Simulation summary

Ba5Bi3 (space group P6_3/mcm) / revTPSS (remark: doubtful) / density of electronic states g(E) within roughly 0.4 eV on either side of the Fermi level: 0.454 states/eV per atom
Ta2Nb3N5 (space group C2/m) / TPSS / density of electronic states g(E) within roughly 0.2 eV on either side of the Fermi level: 0.390 states/eV per atom
IrV3O8 (space group C2/m) / MACE-MPA-0 (machine-learned potential) / V/N: 10.6 Å^3/atom
barium indium niobate (space group P4/mmm) / DFT-PBE / length of lattice vector a: 4.170 angstrom / c lattice constant: 8.519 angstrom / density: 6.484 g cm⁻³ / average nearest-neighbor distance ⟨dNN⟩: 2.198 angstrom / minimum first-shell distance around In: 2.085 angstrom / longest In–X distance (X = first-shell neighbor): 2.325 angstrom
TaAs (space group I41md) / MACE-MPA-0 (machine-learned potential) / V/N: 17.5 Å^3/atom
Pb2GeS3 (space group P-3m1), ε_biax = -2.4% in the (0001) plane / DFT-PBE / strain energy per atom: 8.027 meV per atom / mean in-plane stress σ∥ (positive = tensile): -2.209 GPa
HfTa2O6 (space group P-3m1), cell parameters taken from HfZr2O6 / DFT-PBEsol / density of electronic states g(E) within roughly 0.2 eV on either side of the Fermi level: 0.404 states/eV per atom
TiGe3O8 (space group Pmmm) / DFT-PBEsol (remark: doubtful: it includes the strain energy of another functional's geometry) / ΔEf: -2.05 eV per atom
K2CdF2Cl2 (space group I4/mmm) / PET-MAD-S 1.6 (machine-learned potential) / V/N: 26.1 Å^3/atom
MgZn3Se4 (space group P3m1) / DFT-HSE06 / computed lowest direct bandgap: 2.651 eV
In2BrI (space group Cm), ε_biax = -2% in the (001) plane / PET-OMAD-S (machine-learned potential) / V/N: 31.9 Å^3/atom
Li7MnAs4 (space group P-42m) / DFT-PBE / V/N: 19.0 Å^3/atom
LaAlTe3 (space group I-4m2) / PBE+D3(BJ) (remark: without LO-TO splitting) / maximum zone-center phonon frequency (no LO-TO splitting): 308 cm-1
Mn5NiSnGe (space group Amm2), [001] axis strained uniaxially by -1.5% / DFT-PBEsol / total magnetic moment per atom: 1.10 μ_B/atom
CsKBrI (space group P4mm), +2% biaxial strain in the (100) plane / HSE06@PBE / computed band gap Eg: 4.94 eV
Al4Se3S (space group P3m1) / PBE+D3(BJ) / C13: 9.50 GPa / C33: 36.90 GPa / C44: 8.40 GPa
YScIn2N4 (space group Cm), applied [001]–[010] shear of +1.5% / DFT-HSE06 / computed band gap Eg: 2.13 eV
BiSb3Te6, 2D slab, +1.5% in-plane biaxial strain / PBE+D3(BJ) / ionization potential (IP): 5.19 eV
LiNiHfO4 (space group Cmcm) / PBE+U / V/N: 11.3 Å^3/atom
SnSi3Ge4 (space group Amm2), uniaxial ε_[010] = +2.4%, ε⊥ = 0 / DFT-HSE06 / computed lowest direct bandgap: 0.523 eV
half-Heusler MgAuSn (space group F-43m) / PET-OMat-S (machine-learned potential) / bulk modulus B0: 62 GPa
In3BN4 (space group P3m1) / DFT-r2SCAN (remark: without LO-TO splitting) / maximum zone-center phonon frequency (no LO-TO splitting): 1179 cm-1
Te2MoO9 (space group P-3m1), 6 GPa / DFT-PBEsol / electron band mass: 0.26 m_e
Li3Ni3AgO8 (space group R-3m) / RPBE / total magnetic moment per atom: 0.19 μ_B/atom
Cs2HgF4 (space group I4/mmm), ε_biax = -3% in the (001) plane / GLLB-SC / computed band gap Eg: 3.68 eV
Cu2MnSn (space group Cmcm), ε_biax = -1.5% in the (100) plane / SCAN / density of electronic states g(E) within roughly 0.2 eV on either side of the Fermi level: 0.398 states/eV per atom / spin polarization near EF: -34.36 % / largest on-site spin moment: 3.894 μB; vs experiment: unstrained Cu2MnSn (Heusler, Fm-3m): ordered moment = 4.1 μB (for Mn)
NiSe, sheet, +2% biaxial strain in its plane / DFT-PBEsol / average nearest-neighbor distance ⟨dNN⟩: 2.311 angstrom / thickness excluding van der Waals radii: 2.523 angstrom / minimum first-shell distance around Ni: 2.311 angstrom / longest Ni–X distance (X = first-shell neighbor): 2.738 angstrom
Pt3Fe2Ni5 (space group P4/mmm), on the lattice of Mn3Fe2Ni5 / DFT-PBE / average nearest-neighbor distance ⟨dNN⟩: 2.476 angstrom / average nearest-neighbor distance at the 14-coordinate Pt site: 2.713 angstrom
ScGa2AlN4 (space group P-42m), +1% biaxial strain in the (001) plane, other dimensions held / DFT-PBE / electron band mass: 0.27 m_e
L10 CoPt (space group P4/mmm) / vdW-DF-C09 / total magnetic moment per atom: 1.09 μ_B/atom; vs experiment: net moment = 1.2 μB/atom
Mo2SSe3 (space group P-3m1), +1.5% biaxial strain in the (0001) plane / r²SCAN+D3(BJ) / length of lattice vector a: 3.314 angstrom / c lattice constant: 25.53 angstrom / density: 6.302 g cm⁻³ / average nearest-neighbor distance ⟨dNN⟩: 2.497 angstrom / minimum first-shell distance around Mo: 2.429 angstrom / longest Mo–X distance (X = first-shell neighbor): 2.536 angstrom
MgSn5O6, 2D slab / TPSS (remark: doubtful) / ionization potential (IP): 5.04 eV